DFT results

LaIn2 (P6/mmm) was studied in DFT-r2SCAN, where its volume per atom equals 28.3 Å^3/atom. Within r²SCAN+rVV10, trigonal cesium gold nitride Cs<sub>3</sub>Au<sub>2</sub>N<sub>3</sub> (P-3m1) is found to have a volume per atom of 30.3 Å^3/atom. Within DFT-r2SCAN, orthorhombic indium osmium oxide InOsO<sub>4</sub> (P2<sub>1</sub>2<sub>1</sub>2) is found to have a volume per atom of 11.7 Å^3/atom. rhombohedral intermetallic Ca<sub>3</sub>Cu<sub>4</sub> (R-3m) was studied in DFT-r2SCAN, where its volume per atom equals 23.5 Å^3/atom. Within DFT-r2SCAN, Li₃MnH₅ (#127) is found to have a volume per atom of 8.1 Å^3/atom. cubic cesium manganese palladium bromide Cs<sub>2</sub>MnPdBr<sub>6</sub> (Fm-3m) was studied in r²SCAN+U+rVV10, where its volume per atom equals 30.0 Å^3/atom. monoclinic sodium calcium iron oxide NaCa<sub>2</sub>Fe<sub>2</sub>O<sub>5</sub> (C2) was studied in PBE+U, where its volume per atom equals 12.1 Å^3/atom. Within DFT-PBE, rhombohedral barium calcium bismuth oxide Ba<sub>2</sub>CaBiO<sub>6</sub> (R-3) is found to have a volume per atom of 16.6 Å^3/atom. monoclinic neodymium lead antimonide NdPbSb<sub>3</sub> (C2/m) was studied in r²SCAN+rVV10, where its volume per atom equals 30.2 Å^3/atom. Within r²SCAN+U, monoclinic calcium vanadium oxide Ca<sub>2</sub>V<sub>3</sub>O<sub>8</sub> (C2/m) is found to have a volume per atom of 12.0 Å^3/atom. triclinic lithium copper palladium chloride LiCuPd<sub>2</sub>Cl<sub>6</sub> (P-1) was studied in r²SCAN+rVV10, where its volume per atom equals 20.7 Å^3/atom. Within r²SCAN+D4, triclinic N<sub>2</sub>S<sub>3</sub>O·H<sub>2</sub>O (P1) is found to have a volume per atom of 14.4 Å^3/atom. Within DFT-PBE, Ce2AlSi3 (Imm2) is found to have a volume per atom of 20.6 Å^3/atom. Rh2UO6 (P42/mnm) was studied in DFT-PBEsol, where its volume per atom equals 11.6 Å^3/atom. orthorhombic uranium tungsten boride UWB<sub>4</sub> (Pbam) was studied in DFT-r2SCAN, where its volume per atom equals 10.6 Å^3/atom. cubic intermetallic LiCa<sub>2</sub>Ga (Fm-3m) was studied in DFT-r2SCAN, where its volume per atom equals 26.0 Å^3/atom. ordered Rb₁.₅Na₁.₅GdBr₆ (P1, No. 1) was studied in r²SCAN+rVV10, where its volume per atom equals 32.8 Å^3/atom. Ga2GeSe (I-42d) was studied in DFT-r2SCAN, where its volume per atom equals 23.8 Å^3/atom. Within DFT-r2SCAN, orthorhombic yttrium cobalt ruthenium boride YCo<sub>2</sub>Ru<sub>2</sub>B<sub>4</sub> (Pmmn) is found to have a volume per atom of 10.7 Å^3/atom. tetragonal thallium chromium bromide Tl<sub>2</sub>CrBr<sub>4</sub> (P4/mmm) was studied in r²SCAN+U+rVV10, where its volume per atom equals 33.9 Å^3/atom. Within r²SCAN+rVV10, monoclinic sodium thallium lead oxide NaTlPbO<sub>2</sub> (P2<sub>1</sub>/m) is found to have a volume per atom of 18.5 Å^3/atom. Within DFT-r2SCAN, tetragonal intermetallic V<sub>4</sub>FePd<sub>5</sub> (P4/m) is found to have a volume per atom of 14.2 Å^3/atom. Experimentally, RbNa2AuO2 (Pnnm) has a volume of 18.90 Å³/atom (diffraction). orthorhombic rubidium sodium gold oxide RbNa<sub>2</sub>AuO<sub>2</sub> (Pnnm) was studied in DFT-r2SCAN, where its volume per atom equals 18.8 Å^3/atom. When YTl3 (Pm-3m) is measured, the volume is 25.63 Å³/atom (diffraction). AuCu3-type YTl3 (Pm-3m) was studied in DFT-r2SCAN, where its volume per atom equals 26.5 Å^3/atom. LiMgFeF6 (P312) was studied in r²SCAN+U, where its volume per atom equals 11.1 Å^3/atom. Within DFT-r2SCAN, tetragonal intermetallic Li<sub>2</sub>Cu<sub>3</sub>Al (P4/mmm) is found to have a volume per atom of 12.5 Å^3/atom. orthorhombic tungsten chromium boride W<sub>3</sub>CrB<sub>2</sub> (Fmm2) (spin-restricted) was studied in DFT-r2SCAN, where its volume per atom equals 11.6 Å^3/atom. Within DFT-r2SCAN, tetragonal intermetallic LuFe<sub>4</sub>Ga<sub>8</sub> (I4/mmm) is found to have a volume per atom of 14.6 Å^3/atom. Within DFT-PBE, CaErNi4 (F-43m) is found to have a volume per atom of 15.2 Å^3/atom. Within DFT-PBEsol, tetragonal Hg<sub>2</sub>Li<sub>5</sub>As<sub>3</sub>Se<sub>12</sub> (I-4) is found to have a volume per atom of 24.1 Å^3/atom. Within DFT-r2SCAN, cubic intermetallic VMnFeAl (F-43m) is found to have a volume per atom of 13.3 Å^3/atom. trigonal cesium barium niobium sulfide CsBaNb<sub>2</sub>S<sub>6</sub> (P-3m1) was studied in DFT-r2SCAN, where its volume per atom equals 25.6 Å^3/atom.